intermetallic YTh3 (space group R-3m) by r2SCAN -> volume 32.3 Å3/atom
dicesium hexachloroplutonate (space group P-3m1) by r2SCAN+rVV10 -> volume 31.4 Å3/atom [experiment: volume 32.26 Å³/atom (diffraction)]
strontium lead selenide Sr3PbSe4 (space group I4/mmm) by r2SCAN+rVV10 -> volume 30.1 Å3/atom
tantalum nickel hydride Ta3NiH (space group P42/mmc) by r2SCAN -> volume 13.7 Å3/atom
intermetallic ScIr2Al (space group Fm-3m) by PBEsol -> volume 14.7 Å3/atom
intermetallic ScCu4Zn (space group F-43m) by PBE -> volume 14.0 Å3/atom
Cs2TiMoN4 (space group F-43m) by LDA -> volume 19.5 Å3/atom
intermetallic Li2BaZn2 (space group R-3m) by r2SCAN -> volume 25.0 Å3/atom